DFT results

| crystal | space group | system | experiment | functional | mean atomic volume [Å³/atom] |
|---|---|---|---|---|---|
| NaCl-type magnesium telluride | - | - | MgTe (P63mc): volume 32.42 Å³/atom (diffraction) | LDA | 24.9 |
| mercury cadmium telluride Hg₃Cd₂Te₅ | #166 | - | - | PBEsol | 27.2 |
| Bi₂InS₄I | #12 | under biaxial strain of +3% in the (001) plane | - | PBEsol | 27.8 |
| bct tin | #139 | - | volume 29.51 Å³/atom (diffraction) | SevenNet-l3i5 (machine-learned potential) | 28.1 |
| intermetallic ScNb₂Al₄ | #139 | - | - | optB88-vdW | 17.9 |
| intermetallic AuZn₃ | #25 | - | AuZn3 (Pm-3n): volume 15.43 Å³/atom (diffraction) | PET-OMAD-S (machine-learned potential) | 14.6 |
| In₇PAs₆ | #160 | - | - | GFN1-xTB (tight binding) | 27.9 |
| intermetallic NiCd₆ | #166 | - | - | PET-OMat-S (machine-learned potential) | 20.0 |